crystal, symmetry, case, lab value, theory, remark, result
cuprite (Cu2O), -, -, highest zone-centre phonon 79 meV (Γ4- (Γ15-) mode), MACE-MPA-0 (machine-learned potential), without LO-TO splitting, highest-frequency Γ mode without LO–TO splitting 595 1/cm
Tl2In2IClBr2, "P4mm, No. 99", -, -, HSE06@PBE, -, calculated band-gap energy 2.11 eV
intermetallic TiPtNi, "Imm2, No. 44", -, -, PET-OMat-S (machine-learned potential), -, cell volume per atom 14.0 Å³ per atom
Pb2GeSn, "Pmm2, No. 25", -, -, PBE, -, ΔE_f 0.19 eV atom⁻¹
Ga3P2As, "Imm2, No. 44", -, -, PBE, -, calculated direct band gap 0.936 eV
intermetallic YFe9Sn4, "I4/mcm, No. 140", -, -, PBE, -, ΔE_f -0.01 eV atom⁻¹
LiPSe2, "Cc, No. 9", +1.6% equibiaxial strain in (100), -, PBE, -, lattice parameter along the a axis 12.29 Å; unit-cell edge length b 5.658 Å; unit-cell edge length c 5.623 Å; ρ 3.598 g/cm³; mean nearest-neighbour distance 2.406 Å; distance from phosphorus to the closest atom in its first coordination shell 2.237 Å
Y2Al5BN8, "P3m1, No. 156", -, -, PBE, -, ΔE_f -1.07 eV atom⁻¹
LiCoPO4, "Pnma, No. 62", "ε_[010] = +1.5%, uniaxial", "unstrained LiCoPO4 (olivine, orthorhombic, Pnma): saturation moment per atom 0.5143 μB (along b, pulsed-field magnetization)", LDA, -, net magnetic moment μ 0.43 μB per atom
Y3Ni6Si2, Im-3m, +2.4% uniaxial strain along [111], -, PBE, -, lattice parameter along the a axis 8.827 Å; ρ 6.523 g/cm³; mean nearest-neighbour distance 2.518 Å; distance from silicon to the closest atom in its first coordination shell 2.394 Å; longest Si bond length in the first coordination shell 2.444 Å
PbTiO3 (lead titanium oxide), "Amm2, No. 38", -, "PbTiO3 (tetragonal, P4mm): density 7.94 g/cm³ (calculated from crystal structure)", r²SCAN, -, ρ 8.004 g/cm³; mean nearest-neighbour distance 1.989 Å; lattice parameter along the a axis 3.907 Å; unit-cell edge length b 5.621 Å; unit-cell edge length c 5.726 Å
CsRbF2, P4/mmm, -, -, PBE+D3, without LO-TO splitting, highest-frequency Γ mode without LO–TO splitting 168 1/cm
Ba2Mn2Sb2O, "P63/mmc, No. 194", at the lattice parameters of Ba2Mn2Bi2O, "unstrained Ba2Mn2Sb2O (P63/mmc): band gap 0.59 eV (single crystal, transport gap)", PBEsol, -, calculated band-gap energy 0.00 eV
WReSe4 (tungsten rhenium selenide), -, nanosheet, -, r²SCAN, -, density of states N(E) averaged over approximately E_F ± 0.2 eV 0.453 states/eV per atom
Li2TaNbO6, R3, "+4.5% biaxial strain in the (0001) plane, other dimensions held", -, HSE06@PBE, -, calculated band-gap energy 5.86 eV
Hg3S2Se, "P3m1, No. 156", -, -, Stillinger-Weber (force field), -, stiffness matrix element C44 20.00 GPa; isotropic Poisson ratio (VRH) 0.341; v_L (polycrystal) 3.410 km/s; aggregate shear-wave velocity V_S 1.675 km/s; θ_D from the mean sound velocity 188.9 K
CuAlTe2, P3m1, -, -, PET-MAD-S 1.6+D3(BJ) (machine-learned potential), -, modulus of rigidity (Hill average) 21.10 GPa; E_Hill 55.87 GPa; stiffness matrix element C11 85.61 GPa; stiffness matrix element C12 42.78 GPa; stiffness matrix element C13 29.17 GPa; stiffness matrix element C33 102.5 GPa
hcp Rh, "P63/mmc, No. 194", -, -, PET-OMat-S (machine-learned potential), -, lowest optical phonon frequency at Γ (imaginary shown as negative) 133.7 1/cm
Ge5Si, "P3m1, No. 156", -2% equibiaxial strain in (0001), -, GFN1-xTB (tight binding), -, lowest optical phonon frequency at Γ (imaginary shown as negative) 46.39 1/cm
H2HgGeO4, "Pmc21, No. 26", at the lattice parameters of H2HgSiO4, -, HSE06@PBE, "doubtful: a control may not isolate what it is meant to, or may not be quite as described", calculated direct band gap 2.142 eV
Si8GeCSn6, "Cm, No. 8", "ε_[001] = +2.4%, uniaxial", -, PBE, -, cell volume per atom 24.6 Å³ per atom
cubic Rb3Bi, Fm-3m, "+1.5% uniaxial strain along [111], other dimensions held", -, PBE, -, strain energy per atom 0.683 meV/atom; longitudinal stress in uniaxial tension (+) or compression (−) 0.298 GPa
NaNbO3 (sodium niobium oxide), "R3m, No. 160", -, -, r²SCAN, doubtful, m_e* 0.78 m_e
spinel MnCr2S4, "Fd-3m, No. 227", -, -, PBE, not the ground state, ΔE_f -0.71 eV atom⁻¹